Simulation summary

tetragonal WGe2 (tungsten digermanide) (I4/mmm, no. 139) (+0.5% (100) biaxial strain) was studied in PBE, where its volume equals 15.5 Å³ per atom. Within LDA, trigonal AuSbPBr (P3m1, no. 156) is found to have a density of states within about 0.2 eV of the Fermi level of 0.383 states/eV per atom. hexagonal Na2SrSnO4 (P-6m2, no. 187) (ε_[0001] = -1.6%, uniaxial) was studied in PET-MAD-S 1.6+D3(BJ) (machine-learned potential), where its volume equals 15.4 Å³ per atom. hexagonal Ni2In (P63/mmc) (at 4 GPa) was studied in PET-OMat-S (machine-learned potential), where its volume equals 13.6 Å³ per atom. As measured, Ni2In (P63/mmc) at ambient pressure has a volume of 12.97 Å³/atom (diffraction). trigonal Al6PAs3Sb2 (P3m1, no. 156) (+1.6% (10-10) biaxial strain) was studied in PBE, where its volume equals 25.7 Å³ per atom. trigonal RuNi3Cu2Al4 (P3m1, no. 156) was studied in PET-OMat-S (machine-learned potential), where its elastic constant C44 equals 41.02 GPa. tetragonal ordered Hf0.5Zr0.5O2 (P-4m2, no. 115) was studied in HSE06@PBE, where its computed band gap equals 6.26 eV. Within PET-OMat-S (machine-learned potential), cubic NbMo (Pm-3m, no. 221) is found to have a shear modulus (Hill average) of 55.77 GPa, a Young's modulus (Hill average) of 153.8 GPa, an energy relative to the P2/m structure of -42.46 meV/atom, a Poisson's ratio (Hill average) of 0.379, a longitudinal speed of sound in a polycrystal of 5.551 km/s and a transverse speed of sound in a polycrystal of 2.454 km/s. A two-dimensional structure of Sb2SSeTe was studied in LDA, where its computed smallest direct gap equals 1.095 eV. Within PBEsol, trigonal SrMg2Bi2 (P-3m1, no. 164) (using the CaMg2Bi2 cell parameters) is found to have a shear modulus (Hill average) of 26.30 GPa, a Young's modulus (Hill average) of 66.49 GPa, an elastic constant C11 of 83.64 GPa, an elastic constant C12 of 30.72 GPa and an elastic constant C13 of 31.01 GPa. Within PBEsol, orthorhombic In3GaPAs3 (Pmm2, no. 25) is found to have a formation energy of -0.22 eV per atom. monoclinic TaPt3Se8 (P2/m, no. 10) ((100)-plane biaxial strain: +3.6%, cell clamped out of plane) was studied in PBE+D3(BJ) (remark: doubtful: the average over energy may be far from the value at the Fermi level itself, and can even change the other way), where its density of states within about 0.4 eV of the Fermi level equals 0.383 states/eV per atom. Within HSE06@PBE, clinoenstatite-type magnesium metagermanate (ε_[001] = +4.5%, uniaxial) is found to have a computed band gap of 4.11 eV. As measured, unstrained MgGeO3 (Pbca) has an optical gap of 5.68 eV (polycrystal, 295 K, diffuse reflectance). A two-dimensional structure of VFeBr6 (in-plane εxx = εyy = -0.8%) was studied in PBEsol (remark: not the ground state; doubtful), where its net magnetic moment equals 0.34 μB per atom. Within PBE, rhombohedral InGa2Al2Sb5 (R3m, no. 160) (+1% (0001) biaxial strain) is found to have an energy relative to the unstrained cell of 1.821 meV/atom and a mean in-plane stress, positive in tension of 0.947 GPa. Within PBE, MoRu3 (P63/mmc) (+3% biaxial strain in the (0001) plane) is found to have a volume of 14.8 Å³ per atom. monoclinic ordered WSe0.25Te1.75 (Pm, no. 6) (+3% (001) biaxial strain) was studied in LDA, where its density of states within about 0.4 eV of the Fermi level equals 0.322 states/eV per atom, its energy relative to the unstrained cell equals 24.16 meV/atom and its mean in-plane stress, positive in tension equals 5.255 GPa. tetragonal Ge2ZnH6 (I4/mmm, no. 139) was studied in WC, where its density of states at the Fermi level equals 0.125 states/eV per atom. monoclinic ordered Zr0.5Ti0.5O2 (C2/m, no. 12) (+1.5% (010) biaxial strain) was studied in PBEsol, where its energy relative to the unstrained cell equals 5.905 meV/atom and its mean in-plane stress, positive in tension equals 4.649 GPa. Within r2SCAN, trigonal Cd3S2Se (P-3m1, no. 164) is found to have an elastic constant C33 of 124.7 GPa, an elastic constant C44 of 38.03 GPa, a Poisson's ratio (Hill average) of 0.296, a longitudinal speed of sound in a polycrystal of 4.495 km/s, a transverse speed of sound in a polycrystal of 2.419 km/s and an elastic Debye temperature of 290.7 K. Within PBEsol, SrCaTi2O6 (Pmm2) is found to have a formation energy of -3.20 eV per atom. Within PW91, orthorhombic ordered Hf0.75Zr0.25O2 (Pmm2, no. 25) (remark: doubtful: it includes the strain energy of another functional's geometry) is found to have an energy relative to the I-42m order of -0.107 meV/atom. Within PBE+D3, antifluorite Li2Se (Fm-3m) is found to have a hole mass (harmonic mean over directions) of 0.567 m_e. tetragonal TiSiC2 (P-4m2, no. 115) was studied in PBEsol, where its computed band gap equals 0.35 eV. tetragonal LiBiGe2O6 (P4/mmm, no. 123) (pressure: 12 GPa) was studied in HSE06+D3(BJ), where its computed smallest direct gap equals 4.306 eV. Within PBEsol, Zr2SiGe (Pmn21) (-3% biaxial strain in the (001) plane, other dimensions held) is found to have a density of states within about 0.2 eV of the Fermi level of 0.258 states/eV per atom, an energy relative to the unstrained cell of 37.64 meV/atom and a mean in-plane stress, positive in tension of -12.14 GPa. Nb2O3Se (P3m1) (-3% biaxial strain in the (0001) plane) was studied in r2SCAN, where its computed band gap equals 0.00 eV. Within PBEsol, Co3S4 (Fd-3m) (-0.75% biaxial strain in the (110) plane) is found to have a density of states within about 0.4 eV of the Fermi level of 0.660 states/eV per atom. cubic AlN (aluminium nitride) (F-43m, no. 216) (-1% (111) biaxial strain) was studied in MEAM (force field), where its volume equals 10.3 Å³ per atom. In experiments on unstrained AlN (P63mc), the volume is 10.43 Å³/atom (diffraction). Within LDA, monoclinic CdSn5O6 (Cm, no. 8) is found to have a volume of 16.6 Å³ per atom. hexagonal GaScO3 (P6_3/mmc, no. 194) was studied in PBEsol, where its volume equals 11.6 Å³ per atom. Within PBE, rhombohedral indium sesquioxide (+2.4% (0001) biaxial strain) is found to have a lattice constant a of 5.714 Å, a lattice constant c of 14.43 Å, a density of 6.779 g/cm³, a mean distance to the nearest neighbour of 2.184 Å, a shortest distance from O to its first shell of neighbours of 2.184 Å and a longest distance from O to its first shell of neighbours of 2.310 Å. Measurements on unstrained In2O3 (R-3c) find a = 5.487, c = 14.51 Å (diffraction). Measurements on unstrained In2O3 (α, corundum, R-3c) find a density of 7.3115 g/cm³.